DFT results

Compound	Space group	System	Functional	Remark	Result	observed
NbNiSi	Pnma	-	the RPA on formation and cohesion (on PBEsol's orbitals)	-	formation energy from exact exchange plus RPA correlation (EXX+RPA) -0.71 eV/atom	-
Ti3O4F4	C2	-	r²SCAN+rVV10	-	V/N 11 Å³ per atom	-
FeCo2Ni	I-4	-	r2SCAN	-	formation energy per atom 0.0 eV/atom	-
Eu2CoRhN2	Pmmm	-	r2SCAN	-	crystal density 8.30 g/cm3; energy relative to the most stable decomposition products 37 meV atom⁻¹; atomization energy per atom 4.79 eV/atom; density of states at the Fermi level 0.88 per eV per atom	-
cubic antiperovskite Ca3SbN	-	-	r2SCAN	-	modulus of rigidity (G) 54.1 GPa; modulus of elasticity 126 GPa	-
LiMnNiGe	F-43m	-	r2SCAN	-	crystal density 6.53 g/cm3; atomization energy per atom 3.68 eV/atom; density of states at the Fermi level 0.17 per eV per atom	-
WC-type RuB	-	-	PBE	-	crystal density 9.13 g/cm3; energy relative to the most stable decomposition products -49 meV atom⁻¹; atomization energy per atom 6.83 eV/atom; density of states at the Fermi level 0.27 per eV per atom	-
Ca2CuZn2As3	P63/mmc	-	a fit to the RPA's screening (on r²SCAN's bands)	-	inverse range of the dielectric screening 1.24 Å⁻¹	-
CuCdBS3	C2221	-	HSEsol	-	formation energy per atom -0.5 eV/atom	-
Mg2Pd3Zn2Pb	P63/mmc	no spin	r2SCAN	-	V/N 18 Å³ per atom	-
ThRhSb	P63mc	-	r2SCAN	-	formation energy per atom -1.1 eV/atom	-
Ni3Bi2S2	C2/m	-	PBE	-	calculated band gap 0.0 eV	band gap = 0 eV (a metal, no gap)
WNiSi	Cmcm	-	PBE	-	V/N 12 Å³ per atom	-
Cs2CaFeZr2F14	Amm2	-	r²SCAN+U	the magnetic order is undecided	net spin moment 0.0 μB/atom	-
KFeTiO4	Pc	-	r²SCAN+U	-	net spin moment 0.0 μB/atom	-
ilmenite-type CaPbO3	-	-	r2SCAN	-	crystal density 6.78 g/cm3; energy relative to the most stable decomposition products -20 meV atom⁻¹; atomization energy per atom 4.65 eV/atom	-
ordered LiI0.5Br0.25Cl0.25	I-4	-	HSE06	-	calculated smallest valence-to-conduction band separation at the same k-point 5.49 eV	-
RhPtAg2Zn4	P4/mmm	-	r²SCAN+rVV10	-	modulus of rigidity (G) 54.2 GPa; modulus of elasticity 144 GPa	-
FeSbOF6	Imma	-	r²SCAN+U	-	calculated smallest valence-to-conduction band separation at the same k-point 2.60 eV	-
NaSi	P-43n	-	r2SCAN	without LO-TO splitting	highest phonon wavenumber at q = 0 (without LO–TO splitting) 502 1/cm	NaSi (C2/c): highest zone-centre phonon = 480 cm⁻¹ (powder, Raman at ambient conditions)
Na4Fe2ZnP4	I-42m	-	r2SCAN	-	V/N 19 Å³ per atom	-
KNaCo4As4	P4/mmm	-	r2SCAN	-	calculated band gap 0.0 eV	-
Mn3Co4Ga	P4/mmm	-	r2SCAN	-	formation energy per atom -0.2 eV/atom	-
Rb4CO2(C2O4)2	Amm2	-	r2SCAN	-	net spin moment 0.0 μB/atom	-